First-principles data

Crystal  Space group  Case  Method  Remark  Result  experiment
ZnMn2TiO6  R3  -1.5% biaxial strain in the (0001) plane  revPBE0  -  calculated band gap 3.44 eV  -
NbMoCo6  P4/mmm  -  OFR2  doubtful: it includes the strain energy of another functional's geometry  formation energy -0.04 eV per atom  -
tetragonal strontium peroxide (SrO2)  I4/mmm  under uniaxial strain of -2% in the [100] direction  PBEsol  -  volume 13.5 Å³ per atom  unstrained SrO2 (I4/mmm): volume = 13.76 Å³/atom (diffraction)
Sn2Si4C3Ge3  Pmm2  -1% biaxial strain in the (010) plane  BEEF-vdW  -  density of states within about 0.4 eV of the Fermi level 0.058 states/eV per atom  -
triclinic tungsten thiotetrabromide (WSBr4)  P-1  at 2 gigapascals  LDA  doubtful  hole mass (harmonic mean over directions) 1.347 m_e  -
Ba2Bi2O5  P21/c  -  r2SCAN  -  shortest distance from Ba to its first shell of neighbours 2.580 Å; longest distance from Ba to its first shell of neighbours 3.203 Å  -
tetragonal Pt4CuZn3  I4/mmm  -  PET-OMat-S (machine-learned potential)  -  bulk modulus 176 GPa  -
ScV2Ga4  I4/mmm  at 8 GPa  TM  -  density of states within about 0.2 eV of the Fermi level 0.477 states/eV per atom  -
rhombohedral CdAlSbS  R3m  -  r2SCAN  -  lattice constant a 4.288 Å; lattice constant c 20.66 Å; density 4.440 g/cm³; mean distance to the nearest neighbour 2.463 Å  -
triclinic bismuth diselenide (BiSe2)  P-1  at 2 gigapascals  rVV10  -  volume 28.5 Å³ per atom  -
Zr3InN  Pm-3m  -1% uniaxial strain along [001]  PET-OMat-S (machine-learned potential)  -  volume 18.4 Å³ per atom  -
In2VAsO8  I-4  -  CHGNet 0.3.0 (machine-learned potential)  -  lowest optical phonon at the zone centre (negative if imaginary) 95.04 cm⁻¹  -